First-principles data

Ag2FeSiS4 (Fmm2) was studied in r2SCAN (remark: doubtful), where its hole effective mass (harmonic mean over directions) equals 4.998 m0. hexagonal diamond Si (P63/mmc) was studied in PET-MAD-S 1.6 (machine-learned potential) (remark: without LO-TO splitting), where its ω_max(Γ) equals 510 cm^-1. Measurements on Si (P63/mmc) find a highest zone-centre phonon of 516 cm⁻¹ (4-layer polytype, powder, Raman at room temperature).